crystal, space group, functional, V/N [Å³/atom], experiment
monoclinic CaAgAu, "C2/m, monoclinic", r2SCAN, 23, -
knebelite (MnFeSiO4), -, r2SCAN+U, 11, -
La2B2C3, C2/m, r2SCAN, 16, -
orthorhombic CsTl2Sb, "Cmcm, orthorhombic", r2SCAN+rVV10, 37, -
tetragonal Ba2La2Bi2P, "I4/mmm, tetragonal", r2SCAN+rVV10, 40, -
tetragonal FeSc4Cl5, "P42/nnm, tetragonal", r2SCAN, 22, -
hexagonal Zr3MnGa3Ge2, "P-62m, hexagonal", r2SCAN, 17, -
cubic Ba2BiGaO6, "Fm-3m, cubic", r2SCAN, 14, -
orthorhombic K3CoH6, "Pnma, orthorhombic", r2SCAN, 15, -
trigonal BaTiRuO6, "P312, trigonal", r2SCAN, 15, -
monoclinic La6GeP2Se3, "C2/m, monoclinic", r2SCAN+rVV10, 28, -
rhombohedral La9In5S21, "R3, rhombohedral", r2SCAN, 25, -
tetragonal Lu2Ru3Si5, "P4/mnc, tetragonal", r2SCAN, 16, volume 15.69 Å³/atom (diffraction)
hexagonal Y6FeTe2, "P-62m, hexagonal", r2SCAN+rVV10, 27, -
Fe3(P2O7)2, P21/c, r2SCAN+U, 12, "Fe3(P2O7)2 (Pnma): volume 13.26 Å³/atom (293 K, diffraction)"
YSc3Rh4, R-3m, r2SCAN, 17, -